Computed values

With HSE06, we obtain for a (110)-oriented surface of Cr5Mo4 (I4/mmm, No. 139) (12.6 Å thick) a density of states N(E) averaged over approximately EF ± 0.2 eV of 0.556 states/eV per atom. With r2SCAN, we obtain for a (010)-oriented surface of Pt2TaSe3Te3 (Cm, No. 8) (7.7 Å thick) a valence band maximum below the vacuum level of 5.20 eV. With HSE06, we obtain for Se incorporated on the As sublattice (site 3 of 3) in AlGa5As3Sb3 (Cm, No. 8) (site fraction 1/9) a theoretical widest band gap in the vicinity of the Fermi level of 0.825 eV and a theoretical energy separation between the highest filled and lowest empty states of 0.000 eV. Calculations on a neutral O vacancy (1-fold site) in SrFeCr2O8 (P-3m1) (36-atom cell) with r2SCAN+rVV10 (remark: doubtful: the run may have ended in a false, metastable or unconverged electronic or spin state) yield a density of states N(E) averaged over approximately EF ± 0.4 eV of 0.278 states/eV per atom, an electron spin polarization in an energy window around EF of -41.49 % and a net magnetic moment of the simulation cell (spin only) of 15.03 μ_B. With PET-OMat-S (machine-learned potential), we obtain for CuLa2Ba (P-3m1, No. 164) a volume per atom of 39.3 Å3/atom. Calculations on a neutral Co vacancy in CoPdZn6 (P4/mmm) (32-atom cell, from the pure elements) with r2SCAN+rVV10 yield an E_form of -0.04 eV. Calculations on Ba2CuSi2O7 (P-421m) with HSE06 yield a volume per atom of 15.3 Å3/atom. In experiments on it, the volume is 15.19 Å³/atom (diffraction). Calculations on a neutral Ag vacancy (4-fold site) in Sr2MgAg3Bi4 (P-4m2) (30-atom cell) with r2SCAN+SOC yield a density of states N(E) averaged over approximately EF ± 0.4 eV of 0.188 states/eV per atom. With PBEsol, we obtain for a neutral Ni vacancy (next to 2 Fe, 2 Mn and 8 Ni) in Mn2FePt2Ni7 (Cmmm) (24-atom cell, from the pure elements) an E_form of 2.06 eV. With HSE06, we obtain for a (110)-oriented surface of Al4Ru5Nb (P4/mmm, No. 123) (8.6 Å thick) a density of states N(E) averaged over approximately EF ± 0.2 eV of 0.494 states/eV per atom. With PBEsol, we obtain for a neutral C interstitial in Ag2LaSrGe2 (P-3m1, No. 164) (24-atom cell, μi = μi(pure element)) an E_form of 1.91 eV. With HSE06, we obtain for the (100) surface of Mo3IrPt2 (P2/m) (9.7 Å film) a density of states N(E) averaged over approximately EF ± 0.2 eV of 0.662 states/eV per atom.